{"compound": "PbLa2O4", "space_group": "Cmcm", "method": "GGA-PBE", "ΔE_f [eV atom⁻¹]": -2.6}
{"compound": "HfZrGeSiO8", "space_group": "I-4", "method": "r2SCAN+rVV10", "ΔE_f [eV atom⁻¹]": -3.2}
{"compound": "GaS", "space_group": "R-3m", "system": "2D sheet, 1 layer", "method": "DFT-LDA", "remark": "doubtful: it includes the strain energy of another functional's geometry", "ΔE_f [eV atom⁻¹]": -0.7}
{"compound": "TaVRu2", "space_group": "P4/mmm", "method": "WC", "remark": "doubtful: it includes the strain energy of another functional's geometry", "ΔE_f [eV atom⁻¹]": -0.3}
{"compound": "Ti6VW3Si6", "space_group": "P312", "method": "r2SCAN meta-GGA", "ΔE_f [eV atom⁻¹]": -0.7}
{"compound": "Ta2NbC3", "space_group": "Immm", "method": "GGA-PBEsol", "ΔE_f [eV atom⁻¹]": -0.7}
{"compound": "InSbSTe2", "space_group": "R3m", "system": "sheet, 1 layer", "method": "PBEsol+D3", "remark": "doubtful: it includes the strain energy of another functional's geometry", "ΔE_f [eV atom⁻¹]": -0.1}
{"compound": "CsI3", "space_group": "Pnma", "lab value": "formation enthalpy -361.9 kJ/mol (298.15 K, National Bureau of Standards evaluation of measurements)", "method": "PBEsol+D3(BJ)", "remark": "doubtful: it includes the strain energy of another functional's geometry", "ΔE_f [eV atom⁻¹]": -1.3}
{"compound": "W2Mo2Te5Se3", "space_group": "Cm", "method": "r2SCAN meta-GGA", "remark": "doubtful: it includes the strain energy of another functional's geometry", "ΔE_f [eV atom⁻¹]": -0.3}
{"compound": "Sc2AlN3", "space_group": "P-3m1", "method": "PET-OMat-S (machine-learned potential)", "ΔE_f [eV atom⁻¹]": -1.7}
{"compound": "PdAuSn8", "space_group": "C222", "method": "GGA-PBEsol", "ΔE_f [eV atom⁻¹]": -0.2}
{"compound": "HfZrCu", "space_group": "I4mm", "method": "GGA-PBEsol", "ΔE_f [eV atom⁻¹]": -0.2}
{"compound": "Ti3AgS3", "space_group": "P63/mmc", "method": "DFT-LDA", "ΔE_f [eV atom⁻¹]": -1.0}
{"compound": "Ir2RuFe6Ni3", "space_group": "Cmmm", "method": "GGA-PBEsol", "ΔE_f [eV atom⁻¹]": 0.1}
{"compound": "TiNbO4", "space_group": "Cmmm", "method": "vdW-DF-cx", "ΔE_f [eV atom⁻¹]": -3.0}
{"compound": "WMoTe4", "space_group": "Cm", "method": "rVV10", "ΔE_f [eV atom⁻¹]": -0.1}
{"compound": "KTl2Bi3S6", "space_group": "C2/m", "method": "DFT-LDA", "ΔE_f [eV atom⁻¹]": -0.7}
{"compound": "rock-salt HfN", "space_group": "Fm-3m", "lab value": "formation enthalpy -88.2 kcal/mol (B1, 298 K)", "method": "DFT-LDA", "remark": "doubtful: it includes the strain energy of another functional's geometry", "ΔE_f [eV atom⁻¹]": -2.2}
{"compound": "C54-TiSi2", "lab value": "formation enthalpy -171 kJ/mol (solute-solvent drop calorimetry)", "method": "GGA-PBEsol", "ΔE_f [eV atom⁻¹]": -0.7}
{"compound": "AlB3N2P2", "space_group": "Cm", "system": "2D sheet, 1 layer", "method": "PET-OMAD-S+D3(BJ) (machine-learned potential)", "ΔE_f [eV atom⁻¹]": -0.3}
{"compound": "CdHgS2", "space_group": "P3m1", "method": "DFT-LDA", "remark": "doubtful: it includes the strain energy of another functional's geometry", "ΔE_f [eV atom⁻¹]": -0.5}
{"compound": "Al6As4SbP", "space_group": "Cm", "method": "GGA-PBE", "ΔE_f [eV atom⁻¹]": -0.4}
{"compound": "L10 PtNi", "space_group": "P4/mmm", "lab value": "Pt0.5Ni0.5 (alloy, Fm-3m): formation enthalpy -9.264 kJ/mol (298 K, solid solution, from solid Pt and Ni)", "method": "GGA-PBE", "remark": "doubtful: it includes the strain energy of another functional's geometry", "ΔE_f [eV atom⁻¹]": -0.1}
{"compound": "WTi3C4", "space_group": "R-3m", "method": "r2SCAN+SOC", "remark": "doubtful: it includes the strain energy of another functional's geometry", "ΔE_f [eV atom⁻¹]": -0.8}